Simulation summary

We ran GGA-PBEsol on Ta2O5 in I4/mmm (remark: without LO-TO splitting) and found that its highest Γ-point phonon frequency is 1044 cm⁻¹. We ran HSE06@PBE on an atomically thin sheet of tungsten diselenide (in the unit cell of WS<sub>2</sub>) and found that its computed minimum direct energy gap is 2.733 eV. We ran GGA-PBE on aluminum nitride in P6<sub>3</sub>/mmc (initialized in the NiAs-type phase) and found that its average volume per atom is 9 Å3/atom. As measured, AlN (P63mc) has a volume of 10.43 Å³/atom (diffraction). We ran non-SCC DFTB (tight binding) on 3C-silicon carbide in F-43m (-2% isotropic strain within the (001) plane) and found that its lowest optical phonon frequency at Γ (imaginary shown as negative) is 845.4 cm⁻¹. We ran LDA (VWN) on ordered Sn<sub>0.75</sub>Ge<sub>0.25</sub>O<sub>2</sub> in C2/m and found that its electron effective mass is 0.18 m₀. When MoNb<sub>2</sub>Zr<sub>2</sub>C<sub>5</sub> in R-3m (+3% isotropic strain within the (11-20) plane) is calculated with GGA-PBE, the lattice constant c is 40.39 Å, the crystal density is 7.110 g/cm³, the avg. NN distance r<sub>NN</sub> is 2.271 Å, the shortest C–neighbor distance in the first coordination shell is 2.235 Å, the largest C–ligand distance in the first coordination shell is 2.414 Å and the out-of-plane strain ε<sub>⊥</sub> for the (11-20) orientation is -1.740 %. When Ag3CdNiSe4 in P-43m (+1% uniaxial strain along [001]) is calculated with SCAN, the net magnetization is 0.1 μB/atom. When SnHfGe<sub>2</sub>O<sub>8</sub> in P2/m is calculated with SevenNet-0 (machine-learned potential), the average volume per atom is 11 Å3/atom. We ran r2SCAN+rVV10 on ordered PbSe<sub>0.5</sub>Te<sub>0.5</sub> in Pmn2<sub>1</sub> and found that its electron effective mass is 0.16 m₀. When In4AlSb5 in Cm is calculated with GGA-PBE, the average volume per atom is 35 Å3/atom. When SnNiSrH in P4/nmm is calculated with LDA, the a-axis length is 4.277 Å, the lattice constant c is 7.910 Å, the crystal density is 6.105 g/cm³, the avg. NN distance r<sub>NN</sub> is 2.459 Å, the shortest Ni–neighbor distance in the first coordination shell is 2.471 Å and the largest Ni–ligand distance in the first coordination shell is 2.471 Å. We ran PET-OMat-S (machine-learned potential) on B<sub>3</sub>Al<sub>3</sub>N<sub>4</sub>P<sub>2</sub> in Cm and found that its lowest optical phonon frequency at Γ (imaginary shown as negative) is -321.8 cm⁻¹. When Be<sub>3</sub>HgS<sub>2</sub>Se<sub>2</sub> in Pmm2 (biaxially strained by +2% in the (010) plane, cell otherwise fixed) is calculated with r2SCAN+SOC, the computed minimum direct energy gap is 1.804 eV. We ran PET-OMat-S (machine-learned potential) on fluoroperovskite CaTlF<sub>3</sub> (in the unit cell of CsCaF<sub>3</sub>) and found that its bulk modulus K is 40 GPa. When WTiO<sub>5</sub> in Amm2 is calculated with PET-OMat-S (machine-learned potential) (remark: without LO-TO splitting), the highest Γ-point phonon frequency is 808 cm⁻¹. When Al<sub>3</sub>PAsSb in P3m1 is calculated with LDA, the bulk modulus K is 70 GPa.